DFT results

We ran r2SCAN+rVV10 on C12H6Cl4 (C2/c) and found that its hole effective mass along [010] is 1.5 m0 and its hole effective mass along c is 4.8 m0.
When Hg3TlF7 (C2/m) is calculated with DFT-r2SCAN, the 6s orbital population per Tl atom (occupied states) is 1.9, the normalized first moment of the occupied Tl 6s projected density of states about the VBM is -1.91 eV, the 6p orbital population per Tl atom (occupied states) is 0.4, the normalized first moment of the occupied Tl 6p projected density of states about the VBM is -2.99 eV, the 5d orbital population per Hg atom (occupied states) is 9.9 and the normalized first moment of the occupied Hg 5d projected density of states about the VBM is -4.24 eV.
We ran r2SCAN+rVV10 on CuNi2Ba2 (R-3m) and found that its 11 component of the elastic stiffness tensor in Voigt notation is 92.8 GPa, its 12 component of the elastic stiffness tensor in Voigt notation is 31.1 GPa, its 13 component of the elastic stiffness tensor in Voigt notation is 2.9 GPa, its 33 component of the elastic stiffness tensor in Voigt notation is 36.1 GPa, its 44 component of the elastic stiffness tensor in Voigt notation is -0.7 GPa and its 14 component of the elastic stiffness tensor in Voigt notation is -0.3 GPa.
When ZrHf2Sc9 (P4/mmm) is calculated with DFT-r2SCAN, the net spin moment μ_S from a spin-orbit calculation is 0.09 μB per formula unit.
We ran DFT-r2SCAN on Pd7Ca3Ge4 (C2/m) and found that its ρλ product along the least favorable axis is 28.1 ×10⁻¹⁶ Ω m².
When Pt4RhW (Pmmm) is calculated with DFT-r2SCAN, the W 5d contribution to N(E_F) in states per eV per W atom is 0.62, the Rh 4d contribution to N(E_F) in states per eV per Rh atom is 1.25 and the Pt 5d contribution to N(E_F) in states per eV per Pt atom is 0.48.
When KInSiF6 (P312) is calculated with DFT-r2SCAN, the mean Bader basin volume V_Bader of K is 19.7 Å^3, the mean Bader basin volume V_Bader of In is 33.4 Å^3, the mean Bader basin volume V_Bader of Si is 2.3 Å^3 and the mean Bader basin volume V_Bader of F is 15.9 Å^3.
When MgSr3Ge2O8 (C2/c) is calculated with DFT-HSE06, the calculated smallest valence-to-conduction band separation at the same k-point is 5.66 eV and the calculated E_g (with SOC) is 5.66 eV.
We ran DFT-r2SCAN on Sn2Rh3Ac (P6/mmm) and found that its EFG V_zz (Ac) is 22.4 ×10²¹ V/m², its quadrupole asymmetry parameter for actinium is 0.00, its EFG V_zz (Rh) is 2.22 ×10²¹ V/m², its quadrupole asymmetry parameter for rhodium is 0.01, its EFG V_zz (Sn) is -14.5 ×10²¹ V/m² and its quadrupole asymmetry parameter for tin is 0.00.
We ran DFT-r2SCAN on Be2Ac2SiO7 (P-42_1m) and found that its ΔE_f is -3.4 eV/atom.
When Ga5Au7La (Imm2) is calculated with DFT-r2SCAN, the imaginary dielectric function ε_2 (interband only) at 3 eV is 9.4 and the imaginary dielectric function ε_2 (interband only) at 5 eV is 6.1.
When NiPd3Sn6 (P21/c) is calculated with DFT-r2SCAN, the mean net atomic charge of Ni from Bader analysis is -0.50 e, the mean net atomic charge of Pd from Bader analysis is -0.66 e and the mean net atomic charge of Sn from Bader analysis is 0.41 e.
When Pt4IrNi3 (I4/mmm) is calculated with DFT-r2SCAN, the magnetization is 0.41 T and the Fermi-level spin polarization is -44 %.
We ran DFT-r2SCAN on Ba7In2P2 (Cmmm) and found that its Fermi-level density of states is 0.49 per eV per atom.
We ran r2SCAN+rVV10 on CsAcSnS4 (P21/m) and found that its energy above the convex hull is 5 meV per atom, its cohesive energy is 4.45 eV/atom, its density is 4.57 g/cm3 and its formation energy per atom including spin-orbit coupling is -1.538 eV/atom.
When Al2Sr5F16 (Ccce) is calculated with DFT-r2SCAN, the mean net atomic charge of Sr from Bader analysis is 1.74 e, the mean net atomic charge of Al from Bader analysis is 2.64 e and the mean net atomic charge of F from Bader analysis is -0.87 e.
We ran DFT-r2SCAN on MoGa2 (Cmcm) and found that its EFG V_zz (Mo) is 5.75 ×10²¹ V/m², its quadrupole asymmetry parameter for molybdenum is 0.81, its absolute value of eQV_zz/h at the molybdenum nucleus is 3.06 MHz and its max. NQR freq. (Mo) is 0.835 MHz.
When IrBaN (P4_2/mmc) is calculated with DFT-HSE06, the calculated E_g (with SOC) is 0.00 eV.
We ran DFT-HSE06 on LiIn(IO3)4 (P-1) and found that its calculated smallest valence-to-conduction band separation at the same k-point is 4.68 eV, its calculated E_g (with SOC) is 4.60 eV and its calculated min. direct gap (incl. SOC) is 4.62 eV. When LiIn(IO3)4 (P-1) is measured, the band gap is 4.27 eV (optical diffuse reflectance).
We ran DFT-r2SCAN on SrTlF5 (C2/c) and found that its mean Bader basin volume V_Bader of Tl is 15.5 Å^3, its mean Bader basin volume V_Bader of Sr is 17.5 Å^3 and its mean Bader basin volume V_Bader of F is 17.8 Å^3.
When Al2FeSc8 (C2/m) is calculated with DFT-r2SCAN, the Fermi-level density of states is 0.72 per eV per atom.
We ran DFT-r2SCAN on BiAu4Ca3 (R-3m) and found that its ρλ product along the least favorable axis is 27.3 ×10⁻¹⁶ Ω m².
We ran DFT-r2SCAN on La2Pd4ZnGa3 (P-4m2) and found that its density is 8.31 g/cm3.
We ran DFT-r2SCAN on Ca2RhPt2 (Immm) and found that its small-sphere absorption in water over the 400–700 nm range is 15 μm²/μm³ and its small-sphere absorption in water over the 700–1350 nm range is 5.1 μm²/μm³.
We ran r2SCAN shifted to the HSE06 gap on AgAsSe2 (R-3m) and found that its refractive index extrapolated to infinite wavelength is 5.12, its ion-clamped dielectric constant is 26.2, its real part of the complex refractive index at 589 nm is 6.54, its double refraction at long wavelengths is 0.741, its birefringence Δn at 589 nm is 0.099 and its direct absorption onset at α = 1 μm⁻¹ is 1.23 eV.
When Tb3NdS6 (P2_1/m) is calculated with DFT-r2SCAN, the closest Tb–S contact distance is 2.67 Å and the closest Nd–S contact distance is 2.90 Å.
When Np2BiK3Se6 (C2/m) is calculated with r2SCAN+rVV10, the mean net atomic charge of K from Bader analysis is 0.80 e, the mean net atomic charge of Bi from Bader analysis is 1.19 e, the mean net atomic charge of Np from Bader analysis is 1.80 e and the mean net atomic charge of Se from Bader analysis is -1.20 e.
We ran DFT-HSE06 on infinite-layer SrCuO2 (P4/mmm) and found that its N_v at 300 K is 1.6e+20 cm^-3.
We ran DFT-r2SCAN on Co2YB6 (Immm) and found that its mean net atomic charge of Y from Bader analysis is 1.79 e, its mean net atomic charge of Co from Bader analysis is 0.25 e and its mean net atomic charge of B from Bader analysis is -0.38 e.
We ran DFT-r2SCAN on GaZn4Au2 (C2/m) and found that its imaginary dielectric function ε_2 (interband only) at 3 eV is 13 and its imaginary dielectric function ε_2 (interband only) at 5 eV is 3.6.
We ran DFT-r2SCAN on CaNiRuP2 (I-4m2) and found that its mean Bader basin volume V_Bader of Ca is 12.1 Å^3, its mean Bader basin volume V_Bader of Ni is 12.0 Å^3, its mean Bader basin volume V_Bader of Ru is 16.6 Å^3 and its mean Bader basin volume V_Bader of P is 17.2 Å^3.
When BiMgSr2Sb (Cmc2_1) is calculated with r2SCAN+rVV10, the EFG V_zz (Mg) is 0.77 ×10²¹ V/m², the quadrupole asymmetry parameter for magnesium is 0.77, the absolute value of eQV_zz/h at the magnesium nucleus is 3.73 MHz, the max. NQR freq. (Mg) is 1.02 MHz, the EFG V_zz (Bi) is -20.1 ×10²¹ V/m² and the quadrupole asymmetry parameter for bismuth is 0.34.